DFT results

As measured, unstrained MoGe2 (Pnma) has a volume of 15.65 Å³/atom (diffraction). beta-MoGe2 (space group I4/mmm, #139) (under uniaxial strain of +0.8% in the [001] direction) was studied in r2SCAN+D3(BJ), where its volume per atom equals 14.9 Å^3/atom.
Within r2SCAN+rVV10, cubic Ca3GeO5 (space group P-43m, #215) is found to have a volume per atom of 14.2 Å^3/atom.
orthorhombic ordered In0.25Al0.75As0.25P0.75 (space group Amm2, #38) was studied in rev-vdW-DF2, where its volume per atom equals 22.7 Å^3/atom.
Within hybrid DFT (HSE06), trigonal SnPb2STe2 (space group P3m1, #156) (-0.8% (0001) biaxial strain) is found to have a volume per atom of 30.9 Å^3/atom.
SrZrTeO6 (space group P312) was studied in DFT (r2SCAN), where its volume per atom equals 14.9 Å^3/atom.
Experimentally, unstrained CdTe (F-43m) has a volume of 34.01 Å³/atom (diffraction). Within PBEsol+D3(BJ), wurtzite CdTe (space group P63mc) (+3% biaxial strain in the (11-20) plane) is found to have a volume per atom of 34.1 Å^3/atom.
Within PBEsol+D4, orthorhombic Ca3SeC3 (space group Cmmm, #65) (under uniaxial strain of +0.5% in the [010] direction) is found to have a volume per atom of 20.3 Å^3/atom.
Within CHGNet 0.3.0 (machine-learned potential), monoclinic ordered Pd2In0.5Ga0.5Al2 (space group C2/m, #12) (under uniaxial strain of -2% in the [001] direction) (remark: doubtful: it relaxed to a cell whose proportions differ from the given one's by over 8%) is found to have a volume per atom of 17.2 Å^3/atom.
monoclinic TiAg2BaF8 (space group P2/m, #10) (+0.75% (100) biaxial strain) was studied in r2SCAN+rVV10, where its volume per atom equals 15.3 Å^3/atom.
AuNiIn (space group F-43m) was studied in rSCAN, where its volume per atom equals 19.3 Å^3/atom.
hexagonal Al2Pd3Y (space group P6/mmm, #191) was studied in r2SCAN+SOC, where its volume per atom equals 17.4 Å^3/atom.
SnSiO4 (space group I-4) (+3% biaxial strain in the (001) plane) was studied in rigid-ion Morse (force field) (remark: doubtful), where its volume per atom equals 22.7 Å^3/atom.
Within DFT (LDA), cubic CuAuYMg (space group F-43m, #216) is found to have a volume per atom of 18.3 Å^3/atom.
HfAg5 (space group P4/mmm) was studied in DFT-PBEsol, where its volume per atom equals 17.3 Å^3/atom.
Within DFT (r2SCAN), trigonal ordered Ge0.4375Si0.5625 (space group P3m1, #156) is found to have a volume per atom of 21.2 Å^3/atom.
Within GFN1-xTB (tight binding), trigonal ordered W0.5Mo0.5S1.5Se0.5 (space group P3m1, #156) (under uniaxial strain of +1.2% in the [0001] direction) (remark: doubtful: it relaxed to a cell whose proportions differ from the given one's by over 8%) is found to have a volume per atom of 17.9 Å^3/atom.